{"compound": "Tl3In5Te4", "space_group": "P3m1, No. 156", "method": "mBEEF", "remark": "doubtful: it includes the strain energy of another functional's geometry", "formation energy [eV per atom]": -0.25}
{"compound": "L12 NbRu3", "space_group": "Pm-3m", "system": "Zr substituting for Ru, 1 in 24", "method": "HSE06", "D(E) averaged from about 0.4 eV below to about 0.4 eV above EF [states/eV per atom]": 0.824}
{"compound": "Co2Pd2Ni (11-20) surface", "space_group": "R3m, No. 160", "system": "6.5 Å slab", "method": "HSE06", "remark": "doubtful: the run may have ended in a false, metastable or unconverged electronic or spin state", "magnetic moment [μB/atom]": 1.11}
{"compound": "Co4InSe8", "space_group": "F-43m, No. 216", "system": "Sn_In defect, sublattice concentration 1/4", "method": "HSE06", "D(E) averaged from about 0.4 eV below to about 0.4 eV above EF [states/eV per atom]": 0.277}
{"compound": "In2Al5Sb7", "space_group": "I-4m2, No. 119", "system": "Sn_Al defect (site 3 of 3), sublattice concentration 1/10", "method": "r2SCAN", "energy of substitution [eV]": 1.28}
{"compound": "Sr4RuGaO8", "space_group": "Cmmm, No. 65", "system": "V_Sr^0 defect (site 2 of 2), 28-atom supercell", "method": "r²SCAN+D3(BJ)-ATM", "remark": "not the ground state", "net spin magnetization integrated over the cell [μB]": 4, "maximum local spin moment [μB]": 1.323}
{"compound": "Mo2SSeTe2", "system": "V_Se^0 defect in a sheet, 36-atom supercell", "method": "r²SCAN+D3(BJ)", "remark": "doubtful", "ionisation energy [eV]": 5.28}
{"compound": "LaRuIrGa2 (100) surface", "space_group": "I-4m2, No. 119", "system": "6.5 Å slab", "method": "PBEsol", "average distance from each atom to its closest neighbor [Å]": 2.541, "film thickness measured between the outermost atomic centers [Å]": 4.622, "minimum interatomic distance [Å]": 2.360}
{"compound": "barium triselenide (BaSe3)", "space_group": "Pc, No. 7", "system": "Sb_Se defect (site 3 of 3), sublattice concentration 1/24", "expt.": "undoped BaSe3 (P-421m): band gap = 1.6 eV (powder, optical absorption edge)", "method": "HSE06", "calculated largest energy gap near the Fermi level [eV]": 1.007, "calculated energy separation between the highest filled and lowest empty states [eV]": 0.000}
{"compound": "CoCr2Te4", "space_group": "C2/m", "system": "(110) surface, 11.2 Å film", "method": "r2SCAN", "surface energy γ [J/m²]": 0.62}
{"compound": "SrMg2PtIn", "space_group": "I4mm, No. 107", "method": "SOGGA", "remark": "doubtful: it includes the strain energy of another functional's geometry", "formation energy [eV per atom]": -0.45}
{"compound": "BaCa2Br6", "space_group": "P-31m", "system": "neutral Ba-on-Ca antisite, 27-atom cell, from the pure elements", "method": "r2SCAN", "defect formation energy [eV]": -0.15}
{"compound": "Ti5TaN6 (010) surface", "space_group": "C2/m, No. 12", "system": "9.0 Å slab", "method": "r2SCAN", "D(E) averaged from about 0.2 eV below to about 0.2 eV above EF [states/eV per atom]": 0.384}
{"compound": "B4PAs2Sb (010) surface", "space_group": "Cm, No. 8", "system": "3.4 Å slab", "method": "EV93", "EA [eV]": 3.81}
{"compound": "LiBa4Bi3O12", "space_group": "Im-3m, No. 229", "method": "r2SCAN", "calculated Eg [eV]": 0.91}
{"compound": "Si4C3Ge (110) surface", "space_group": "Pmc21, No. 26", "system": "8.6 Å slab", "method": "EV93", "EA [eV]": 3.74}
{"compound": "Pd5SnP", "space_group": "P4/mmm", "system": "In substituting for Sn, 1 in 4", "method": "optB88-vdW", "remark": "doubtful: it includes the strain energy of another functional's geometry", "energy of substitution [eV]": -0.67}
{"compound": "MgTiGa2", "space_group": "P4/mmm", "system": "neutral Ti-on-Ga antisite, 32-atom cell", "method": "PBEsol", "D(E) averaged from about 0.4 eV below to about 0.4 eV above EF [states/eV per atom]": 0.495}
{"compound": "Zn8SeTe7", "space_group": "Cm", "system": "neutral Te vacancy (site 4 of 5), 32-atom cell, from the pure elements", "method": "WC", "remark": "doubtful: it includes the strain energy of another functional's geometry", "defect formation energy [eV]": 3.11}
{"compound": "Cs2LiCrBr6", "space_group": "P-3m1, No. 164", "method": "SevenNet-0 (machine-learned potential)", "elastic stiffness constant C44 [GPa]": 1.84, "Poisson's ratio (Voigt–Reuss–Hill average)": 0.339, "vL (polycrystal) [km s⁻¹]": 2.034, "shear sound speed (polycrystalline) [km s⁻¹]": 1.003, "Debye temperature ΘD from the average sound velocity [K]": 103.9}
{"compound": "CeAgPb (10-10) surface", "space_group": "P63mc, No. 186", "system": "4.2 Å slab", "method": "PBEsol", "surface energy γ [J/m²]": 1.12}
{"compound": "In2Cu2Sn", "space_group": "C2/c, No. 15", "method": "PET-MAD-S 1.6 (machine-learned potential)", "lowest ω_opt(Γ) (< 0 if imaginary) [1/cm]": 33.36}
{"compound": "LiNbO3-type ZnTiO3", "space_group": "R3c", "system": "Mo substituting for Ti, 1 in 8", "method": "r2SCAN", "lattice parameter a [Å]": 5.106, "cell parameter along the c axis [Å]": 13.79, "average distance from the impurity site to the 3 nearest atoms [Å]": 1.985, "relative change in volume per atom [%]": 0.745}
{"compound": "trimagnesium dinitride (Mg3N2)", "space_group": "R-3c, No. 167", "system": "(11-20) face, 5.4 Å slab", "method": "HSE06", "EA [eV]": 2.20}
{"compound": "AuIn3 (001) surface", "space_group": "Pmmn, No. 59", "system": "18.1 Å slab", "method": "r2SCAN", "remark": "doubtful", "workfunction [eV]": 3.97}
{"compound": "Ta2Nb3C4", "space_group": "C2/m, No. 12", "system": "Nb_i^0 defect, 27-atom supercell", "method": "r2SCAN", "maximum atomic displacement in the host lattice [Å]": 3.033}
{"compound": "Fe5Co", "space_group": "P-3m1, No. 164", "method": "MACE-MPA-0 (machine-learned potential)", "formation energy [eV per atom]": -0.02}
{"compound": "Ir5Pd", "space_group": "P-3m1", "system": "(10-10) surface, 9.4 Å film", "method": "PET-OMAD-S (machine-learned potential)", "surface energy γ [J/m²]": 2.86}
{"compound": "Pd13Cu3", "space_group": "Amm2", "system": "neutral Cu vacancy (next to 1 Cu and 11 Pd), 32-atom cell, Pd-rich", "method": "HSE06", "remark": "doubtful: it includes the strain energy of another functional's geometry", "defect formation energy [eV]": 1.19}
{"compound": "PbCd2Te3", "space_group": "P1, No. 1", "system": "V_Pb^0 defect (site 2 of 2), 36-site supercell, all Δμ = 0 relative to the elemental phases", "method": "r2SCAN", "defect formation energy [eV]": 2.38}
{"compound": "HfSeH2", "space_group": "R3m, No. 160", "system": "V_H^0 defect (site 1 of 2), 32-atom supercell", "method": "N12", "remark": "doubtful", "net spin magnetization integrated over the cell [μB]": 0.144, "maximum local spin moment [μB]": 0.017}
{"compound": "TiBi4 (100) surface", "space_group": "P4/mcc, No. 124", "system": "13.9 Å slab", "method": "HSE06", "calculated Eg [eV]": 0.00}